| Formula | Symmetry | System | Method | Remark | Result | observed |
|---|---|---|---|---|---|---|
| ScInGa2Al4O12 | P1 | - | PBEsol | - | density 4.601 g/cm³; mean distance to the nearest neighbour 1.823 Å; lattice constant a 6.139 Å; lattice constant b 6.385 Å; lattice constant c 6.585 Å; mean distance from In to its 6 nearest neighbours 2.149 Å | - |
| Sb2SSeTe | R3m | nanosheet, layer count 2 | PBE+D3(BJ) | - | cleavage energy 0.52 J/m2 | - |
| Si3CGe2 | I-4m2 | - | LDA | - | lattice constant a 3.592 Å; lattice constant c 15.54 Å; density 3.999 g/cm³; mean distance to the nearest neighbour 2.174 Å; shortest distance between two atoms 2.038 Å | - |
| copper(I) oxide | Pn-3m | (111) face, 9.8 Å thick film | PBE | - | ionization potential 4.85 eV | ionisation energy 5.62 eV (cuprite, simple cubic, (111) face, 300 K, photoemission with 6 eV laser light) |
| BaSn5 | - | (11-20) film, about 8 Å thick, with Pb for the outermost Sn | PBEsol | doubtful | density of states within about 0.2 eV of the Fermi level 0.572 states/eV per atom | - |
| Pt3LiPd intermetallic | P2/m | - | PBEsol | - | mean distance from Pd to its 12 nearest neighbours 2.708 Å; mean distance from Li to its 12 nearest neighbours 2.712 Å | - |
| YInSc2Al2N6 | C2 | - | PBE | - | hole mass (harmonic mean over directions) 0.452 m_e | - |
| baddeleyite-type titanium dioxide | P2_1/c | (001) face, 7.5 Å thick film | PBE | - | electron affinity 4.79 eV | TiO2 (phase not stated): electron affinity 4.2 eV (approximate, solar cell photoanode) |
| zinc scandium gallium oxide (Zn2Sc3GaO8) | R-3m | - | MACE-MPA-0+D3(BJ) (machine-learned potential) | - | bulk modulus 173 GPa | - |
| magnesium oxide | - | (001) face, 10.6 Å thick film | vdW-DF | - | surface energy 1.07 J/m2 | surface energy 1.2 J/m² (rock-salt, (001) face) |
| nickel dioxide | - | nanosheet, at an in-plane biaxial strain of -1.5% | HSE06 | - | electron affinity 6.70 eV | - |
| Hf3Se5S | - | sheet | PBEsol | - | electron affinity 5.05 eV | - |
| RbNaClI | P4mm | (110) face, 6.5 Å thick film | SCAN | - | electron affinity 1.47 eV | - |
| cadmium aluminum chromium sulfide (CdAlCrS4) | Imma | - | PBE | - | longitudinal speed of sound in a polycrystal 5.720 km/s; transverse speed of sound in a polycrystal 2.969 km/s; elastic Debye temperature 366.2 K | - |
| zirconium platinum germanide (ZrPtGe2) | Pmn2_1 | (100) face, 8.2 Å thick film | PBEsol | - | mean distance to the nearest neighbour 2.591 Å; distance between the film's outermost nuclei 6.457 Å; shortest distance between two atoms 2.480 Å | - |
| Pd2Si | Pnma | - | PBEsol | - | density of states within about 0.4 eV of the Fermi level 0.192 states/eV per atom | - |
| magnesium mercury zinc oxide (Mg2HgZnO4) | Amm2 | (010) face, 4.0 Å thick film | r2SCAN | - | mean distance to the nearest neighbour 1.923 Å; distance between the film's outermost nuclei 2.825 Å; shortest distance between two atoms 1.873 Å | - |
| CsCl-type ruthenium aluminide | - | (110) face, 6.4 Å thick film | LDA | doubtful: it includes the strain energy of another functional's geometry | surface energy 2.65 J/m2 | - |
| Hf3Zr | Pmm2 | Nb substituting for Zr, 12.5% Nb | PBEsol | - | lattice constant a 3.157 Å; lattice constant b 5.029 Å; lattice constant c 5.463 Å; mean distance from the doped site to its 12 nearest neighbours 3.098 Å; change in volume per atom -0.628 % | - |
| WVS2Te2 | P3m1 | Bi substituting for Te (next to 3 V), 1 in 8 | LDA | doubtful: it includes the strain energy of another functional's geometry | substitution energy 0.90 eV | - |
| HfZrGe2O8 | I-4 | neutral point defect V_Ge (site 1 of 2), 24-atom host supercell | r2SCAN | - | net spin moment of the cell 4 μB; largest spin moment on one atom 0.670 μB | - |
| SnSi5Ge6 | Pm | - | HSE06 | - | theoretical band gap 0.79 eV | - |
| MoRe2Se4 | P1 | Ru substituting for Re (site 2 of 4), 1 in 8 | HSE06 | - | theoretical gap between filled and empty levels 0.743 eV; net spin moment of the cell 1 μB; largest spin moment on one atom 0.581 μB | - |
| Si11C | Cm | neutral point defect O_i, 36-atom host supercell | r2SCAN | - | density of states within about 0.4 eV of the Fermi level 0.060 states/eV per atom | - |